Computed values

## Fr6Se2IBr (P-6m2), (0001) plane strained biaxially by -2%
GGA-PBEsol results
remark: without LO-TO splitting
highest phonon wavenumber at q = 0 (without LO–TO splitting): 144 cm⁻¹

## CoPd3 (P4/mmm), +2% biaxial strain in the (001) plane
GGA-PBEsol results
remark: without LO-TO splitting
highest phonon wavenumber at q = 0 (without LO–TO splitting): 244 cm⁻¹

## ScSbNi2O6 (R3)
SevenNet-l3i5 (machine-learned potential) results
remark: not the ground state; without LO-TO splitting
highest phonon wavenumber at q = 0 (without LO–TO splitting): 666 cm⁻¹
lab value: highest zone-centre phonon 723 cm⁻¹ (polycrystal, unpolarised Raman)

## BaPt2In (R-3m)
GGA-PBEsol results
remark: without LO-TO splitting
highest phonon wavenumber at q = 0 (without LO–TO splitting): 189 cm⁻¹

## bismuth tetratitanate (C2/m)
HSE results
remark: without LO-TO splitting
highest phonon wavenumber at q = 0 (without LO–TO splitting): 917 cm⁻¹

## MgGaTlSe2Te2 (C2)
GGA-PBEsol results
remark: without LO-TO splitting
highest phonon wavenumber at q = 0 (without LO–TO splitting): 256 cm⁻¹

## Hf2NbCN (R3m)
PET-MAD-S 1.6 (machine-learned potential) results
remark: without LO-TO splitting
highest phonon wavenumber at q = 0 (without LO–TO splitting): 590 cm⁻¹

## chalcopyrite lithium indium sulfide (I-42d)
r²SCAN results
remark: without LO-TO splitting
highest phonon wavenumber at q = 0 (without LO–TO splitting): 373 cm⁻¹
lab value: LiInS2 (Pna21): highest zone-centre phonon 400 cm⁻¹ (at room temperature, by infrared reflectivity, on a single crystal)

## WRu2 (P-1)
GGA-PBEsol results
remark: without LO-TO splitting
highest phonon wavenumber at q = 0 (without LO–TO splitting): 247 cm⁻¹

## ZrNbF6 (Fm-3m), constrained to the TiNbF6 lattice
r²SCAN results
remark: without LO-TO splitting
highest phonon wavenumber at q = 0 (without LO–TO splitting): 651 cm⁻¹

## Al2NP (Pmn21), at 3 GPa
GGA-PBEsol results
remark: without LO-TO splitting
highest phonon wavenumber at q = 0 (without LO–TO splitting): 637 cm⁻¹

## CdNi2Si2 (I4/mmm)
GGA-PBEsol results
remark: without LO-TO splitting
highest phonon wavenumber at q = 0 (without LO–TO splitting): 465 cm⁻¹

## wurtzite zinc(II) selenide (P6_3mc), uniaxial strain ∥ [11-20]: +0.5%
r²SCAN results
remark: without LO-TO splitting
highest phonon wavenumber at q = 0 (without LO–TO splitting): 213 cm⁻¹
lab value: unstrained ZnSe (zinc blende, F-43m): highest zone-centre phonon 205 cm⁻¹ (powder, 300 K, Raman scattering)

## In3BPSb3 (R3m), constrained to the In3BAsSb3 lattice
GGA-PBEsol results
remark: without LO-TO splitting
highest phonon wavenumber at q = 0 (without LO–TO splitting): 517 cm⁻¹

## Ca4AsSbO (I4mm)
r²SCAN+D3(BJ) results
remark: without LO-TO splitting
highest phonon wavenumber at q = 0 (without LO–TO splitting): 396 cm⁻¹

## FeCo3Ni2 (P2/m)
EAM (force field) results
remark: without LO-TO splitting
highest phonon wavenumber at q = 0 (without LO–TO splitting): 315 cm⁻¹

## V2MoPd (P4/mmm)
PET-MAD-S 1.6 (machine-learned potential) results
remark: without LO-TO splitting
highest phonon wavenumber at q = 0 (without LO–TO splitting): 266 cm⁻¹

## PbSnSeTe (R-3m)
r²SCAN results
remark: without LO-TO splitting
highest phonon wavenumber at q = 0 (without LO–TO splitting): 146 cm⁻¹

## KRbMg3GeP4 (P2), uniaxial strain ∥ [001]: -2.4%
GGA-PBEsol results
remark: without LO-TO splitting
highest phonon wavenumber at q = 0 (without LO–TO splitting): 374 cm⁻¹

## Cd6STe5 (C222)
PET-OMAD-S (machine-learned potential) results
remark: without LO-TO splitting
highest phonon wavenumber at q = 0 (without LO–TO splitting): 244 cm⁻¹

## Cu2CdSiS2Te2 (C2)
PET-OMat-S (machine-learned potential) results
remark: without LO-TO splitting
highest phonon wavenumber at q = 0 (without LO–TO splitting): 441 cm⁻¹

## CaGe2O5 (P-1), (100) plane strained biaxially by -2%
rigid-ion Morse (force field) results
remark: without LO-TO splitting
highest phonon wavenumber at q = 0 (without LO–TO splitting): 975 cm⁻¹

## LaPd2GeSi (I4mm)
GGA-PBEsol results
remark: without LO-TO splitting
highest phonon wavenumber at q = 0 (without LO–TO splitting): 326 cm⁻¹

## Y4Hf3ZrPb4 (C2/m)
r²SCAN results
remark: without LO-TO splitting
highest phonon wavenumber at q = 0 (without LO–TO splitting): 166 cm⁻¹

## Al7N2P4As (R3m)
GGA-PBEsol results
remark: without LO-TO splitting
highest phonon wavenumber at q = 0 (without LO–TO splitting): 708 cm⁻¹

## MgAl3O (Pm-3m)
GGA-PBEsol results
remark: without LO-TO splitting
highest phonon wavenumber at q = 0 (without LO–TO splitting): 242 cm⁻¹

## W5Mo4 (I4/mmm), biaxially strained by -3% in the (100) plane, cell otherwise fixed
GGA-PBEsol results
remark: without LO-TO splitting
highest phonon wavenumber at q = 0 (without LO–TO splitting): 278 cm⁻¹

## Zr2SnN (R-3m)
HSE results
remark: without LO-TO splitting
highest phonon wavenumber at q = 0 (without LO–TO splitting): 533 cm⁻¹

## Mg4NiRh (Cmmm), (010) plane strained biaxially by -1%
PET-OMat-S (machine-learned potential) results
remark: without LO-TO splitting
highest phonon wavenumber at q = 0 (without LO–TO splitting): 312 cm⁻¹

## MnCoNi4 (Pmm2), external pressure of 20 GPa
MEAM (force field) results
remark: without LO-TO splitting
highest phonon wavenumber at q = 0 (without LO–TO splitting): 367 cm⁻¹

## Ba4PoTe3 (Pm-3m), (001) plane strained biaxially by +1.6%
GGA-PBEsol results
remark: without LO-TO splitting
highest phonon wavenumber at q = 0 (without LO–TO splitting): 102 cm⁻¹

## Zr2N2O (I4/mmm)
vdW-DF3-opt1 results
remark: without LO-TO splitting
highest phonon wavenumber at q = 0 (without LO–TO splitting): 752 cm⁻¹